(100) C<sub>2</sub>CaRhRu surface (I-4m2), 7.4-Å-thick slab | r2SCAN | mean distance to the nearest neighbour 2.064 Å | distance between the film's outermost nuclei 7.081 Å | shortest distance between two atoms 1.849 Å
SnAsSe3 (P63mc) | HSE06+D3(BJ) | calculated band gap 0.00 eV
TiTcPtAl (F-43m) | HSE06 | calculated widest gap near the Fermi level 0.793 eV | calculated gap between filled and empty levels 0.793 eV
Au<sub>4</sub>Hf<sub>2</sub>Sn<sub>4</sub>Zr (Fmm2), In-on-Sn substitution (In<sub>Sn</sub>) (site 1 of 2), 1 in every 12 substituted | HSE06 (remark: doubtful: it includes the strain energy of another functional's geometry) | substitution energy 0.62 eV
Mo2W2Cr9 (R3m) | r2SCAN-L (remark: doubtful: it includes the strain energy of another functional's geometry) | formation energy 0.14 eV per atom
In2GaAs2Sb (Pm) | HSE06 | formation energy -0.32 eV per atom
CuGe<sub>2</sub>Zr<sub>6</sub> (P-62m) | vdW-DF2 | formation energy -0.37 eV per atom
(101) AgGa<sub>5</sub>Mg<sub>4</sub> surface (P4/mmm), 8.9-Å-thick slab | r2SCAN+SOC | density of states within about 0.2 eV of the Fermi level 0.411 states/eV per atom
Cu<sub>2</sub>GeLa<sub>2</sub>Sn (P-6m2), neutral antisite Ge on the Sn sublattice (Ge<sub>Sn</sub>), 24-atom host supercell, chemical potentials taken from the elemental phases | r2SCAN | formation energy -0.26 eV
AgInSe<sub>2</sub> (R-3m), Bi-on-Se substitution (Bi<sub>Se</sub>), doped with 12.5% bismuth | PBEsol | density of states within about 0.4 eV of the Fermi level 0.336 states/eV per atom
Zr2N2S (P-3m1) | r2SCAN+SOC | volume 14.6 Å³ per atom [measured: volume 14.43 Å³/atom (diffraction)]
Ti2CrSi2 (P4/mbm) | r2SCAN | formation energy -0.60 eV per atom
MoTaW<sub>2</sub>, (010)-oriented slab, ca. 11 Å thick, in the ordered crystal's own setting, outermost Mo sites occupied by Nb | HSE06 | calculated band gap 0.00 eV
(11-20) AlCTi<sub>2</sub> surface (R3m), 7.6-Å-thick slab | HSE06 (remark: doubtful: it includes the strain energy of another functional's geometry) | surface energy 2.64 J/m²
GaHgITe, Ge-on-Ga substitution (Ge<sub>Ga</sub>) in a sheet, 1 in every 9 substituted | HSE06 (remark: doubtful) | net spin moment of the cell 1 μB
Ag<sub>3</sub>Al<sub>3</sub>Cu<sub>2</sub> (P3m1), neutral missing Cu atom (v<sub>Cu</sub>) (next to 3 Ag and 9 Cu), 32-atom host supercell, chemical potentials taken from the elemental phases | LDA (remark: doubtful: it includes the strain energy of another functional's geometry) | formation energy 1.24 eV